Ba$_6$Ga$_5$N (R$\bar{3}$c), neutral missing gallium atom (3-fold site), supercell of 24 atoms; DFT-LDA; N(E) within ~0.4 eV of E$_F$ 0.534 states/eV per atom
Ta$_3$WRu$_2$ (P4/mmm), neutral ruthenium antisite on the tantalum site (14-fold site), 24-atom supercell, referenced to the pure elements; MS-B86bl (remark: doubtful: it includes the strain energy of another functional's geometry); defect formation energy 1.28 eV
RuCoCu, (10-10) film, about 9 Å thick, with Ni for the outermost Cu; GGA-PBEsol; workfunction 4.81 eV
double perovskite Sr$_2$IrCuO$_6$, (100) slab, thickness t = 5.3 Å; PBEsol+SOC (remark: not the ground state); CBM depth below vacuum 4.78 eV
orthorhombic perovskite calcium iridate; r²SCAN; cell parameter a 5.634 Å; lattice parameter b 7.641 Å; unit-cell edge length c 5.289 Å; density 8.176 g/cm3; average nearest-neighbor distance 2.063 Å; minimum nearest-neighbour distance 2.007 Å; vs lab value: a = 5.35, b = 5.593, c = 7.677 Å (orthorhombic perovskite, powder, Pbnm setting, on the paper's own axes)
anticotunnite dilithium oxide, cadmium substitutional on lithium (3-fold site), 1 of 32 replaced; GGA-PBEsol; substitutional energy 4.62 eV
Al$_3$B$_5$N$_5$P$_3$ (Cm), freestanding sheet, thickness of 2 layers; HSE06+D3(BJ); hole conductivity effective mass (directional harmonic mean) 0.308 mₑ
In$_2$Al$_6$As$_7$Sb (P3m1); r²SCAN; cell parameter a 4.111 Å; unit-cell edge length c 27.26 Å
Cr$_2$CoB$_2$ (P4/mbm), (101) slab, thickness t = 7.8 Å; HSE; calculated energy band gap 0.00 eV
antiperovskite Ni$_3$InN, zinc substitutional on indium, 1 of 8 replaced; r2SCAN+SOC; substitutional energy -0.13 eV
Mg$_3$AgCu$_2$ (P4/mmm), (110) slab, thickness t = 6.6 Å; HSE; workfunction 3.86 eV
Ni$_3$Fe (P4/mmm); DFT-LDA; N(E) within ~0.2 eV of E$_F$ 1.181 states/eV per atom; average band velocity magnitude at E$_F$ 2.765 10⁵ m/s; spin polarisation of the electronic states near the Fermi level -71.62 %; highest spin magnetic moment among all atomic sites 2.725 μ_B; vs lab value: Fe0.25Ni0.75 (Pm-3m): ordered moment = 3.1 μB (single crystal, for Fe, 300 K, atomically ordered, neutron scattering)
AISe (Pna2$_1$), (010) slab, thickness t = 12.8 Å; TASK; ionization potential 5.71 eV
Hf$_3$Co$_2$Zn$_3$ (P31m); HSE; N(E) within ~0.4 eV of E$_F$ 0.508 states/eV per atom
CaNiGa$_4$ (Pmma), (001) slab, thickness t = 6.8 Å; GGA-PBEsol (remark: doubtful); workfunction 3.51 eV
SrCa$_4$Au$_2$, slab model of the (001) surface, thickness ≈ 8 Å, indices referred to the ordered cell; GGA-PBEsol; cell parameter a 6.627 Å; lattice parameter b 8.165 Å; average nearest-neighbor distance 2.965 Å; thickness between the outermost atoms 7.324 Å
Ti3AlO (Cmcm); SevenNet-0 (machine-learned potential); G$_{VRH}$ 38.72 GPa; E$_{VRH}$ 105.0 GPa; ω$_{max}$(Γ) of the simulation cell 393.1 1/cm; Voigt-Reuss-Hill Poisson ratio ν$_{VRH}$ 0.356; polycrystalline longitudinal sound velocity 6.260 km/s; S-wave velocity of the polycrystalline material 2.961 km/s
Ge$_2$Si$_5$C (P3m1); r²SCAN; N(E) within ~0.4 eV of E$_F$ 0.064 states/eV per atom
Pt12Al3Ga (P-42m); MACE-MPA-0 (machine-learned potential); E$_{form}$ -0.64 eV per atom
Au$_6$ZnCu (P4/mmm); PBEsol+D3; calculated energy band gap 0.00 eV
CaNi2Ga2, (100) film, about 8 Å thick, with Li for the outermost Ca; HSE; N(E) within ~0.2 eV of E$_F$ 0.395 states/eV per atom
Ba$_3$MgLa$_3$Se$_8$ (R$\bar{3}$m), neutral missing barium atom, 30-atom supercell, referenced to the pure elements; AM05 (remark: doubtful: it includes the strain energy of another functional's geometry); defect formation energy 2.68 eV
Fe$_3$Ni (R$\bar{3}$m), (0001) slab, thickness t = 4.0 Å; r²SCAN; workfunction 3.80 eV
W$_2$HfTiSi$_2$Ge$_6$ (C2); r²SCAN; density 9.677 g/cm3; average nearest-neighbor distance 2.562 Å; cell parameter a 8.675 Å; lattice parameter b 8.777 Å; unit-cell edge length c 4.895 Å; interaxial angle β in the conventional cell 90.02 deg